Simulation summary

1. In₇GaSe₄S₄ in P3m1: rev-vdW-DF2 average volume per atom 27.7 Å³/atom
2. Ag₃HfF₇ in R3m: DFT-PBEsol average volume per atom 13.8 Å³/atom
3. Ta₅VCo₁₀ in Immm, +3% biaxial strain parallel to (001): DFT (r2SCAN) (remark: doubtful: it relaxed to a cell whose proportions differ from the given one's by over 8%) average volume per atom 13.4 Å³/atom
4. SrScAgTe₃ in P2₁/m: optPBE-vdW average volume per atom 30.2 Å³/atom
5. V₉Nb₄ in R3̄m: DFT-PBEsol average volume per atom 14.6 Å³/atom
6. α-zinc phosphide in P4₂/nmc, -1% biaxial strain parallel to (001): hybrid DFT (HSE06) average volume per atom 18.5 Å³/atom; vs expt.: unstrained Zn3P2 (P42/nmc): volume = 18.59 Å³/atom (diffraction)
7. ScTaPd₆ in P4/mmm: DFT (r2SCAN) average volume per atom 15.5 Å³/atom
8. NiVO₄ in P2/c, under 3 GPa: PET-OMat-S (machine-learned potential) average volume per atom 10.0 Å³/atom
9. Cs₂MgBr₂Cl₂ in I4/mmm: hybrid DFT (HSE06) average volume per atom 34.2 Å³/atom
10. Hf2Fe7 in C2/m: DFT (r2SCAN) average volume per atom 13.6 Å³/atom
11. MoWN2 in P-6m2, at 5 GPa: DFT-PBEsol average volume per atom 9.9 Å³/atom
12. Ga₅N₂P₂As in Imm2, ε_[010] = -2%, uniaxial: MACE-MPA-0 (machine-learned potential) average volume per atom 17.2 Å³/atom
13. KLaO₂ in P6₃/mmc, under 10 GPa: DFT-PBEsol average volume per atom 16.3 Å³/atom; vs expt.: KLaO2 (R-3m) at ambient pressure: volume = 18.49 Å³/atom (diffraction)
14. BaSrCa₂Se₈ in P422: DFT-PBEsol average volume per atom 26.0 Å³/atom
15. TiV2W in Immm: DFT-PBEsol average volume per atom 14.4 Å³/atom
16. BaY₂Se₃ in P3̄m1, P3m1 chemical order, 17% hetero-pairs: DFT-PBEsol average volume per atom 26.3 Å³/atom
17. In₄NSb₃ in Pmm2: PET-MAD-S 1.6 (machine-learned potential) average volume per atom 28.9 Å³/atom
18. TiVGe₄ in F222, +1.6% biaxial strain parallel to (001): SevenNet-l3i5 (machine-learned potential) average volume per atom 15.9 Å³/atom
19. Pb₂ZnSSe₂ in I4mm: DFT (r2SCAN) average volume per atom 25.7 Å³/atom
20. FeBi₂F₈ in C2/m, +0.5% biaxial strain parallel to (001): r2SCAN+rVV10 average volume per atom 14.4 Å³/atom
21. PdSiS2Te in C2/m: rev-vdW-DF2 average volume per atom 23.4 Å³/atom
22. Ca₂SnI₆ in R3̄m: rev-vdW-DF2 average volume per atom 40.3 Å³/atom
23. C₁₀H₄O₂S₄ in P1̄: r2SCAN+rVV10 average volume per atom 12.6 Å³/atom; vs expt.: volume = 12.97 Å³/atom (173 K, diffraction)
24. Sr₃Cu₂Zn₂As₄ in P3̄m1: DFT (r2SCAN) average volume per atom 22.4 Å³/atom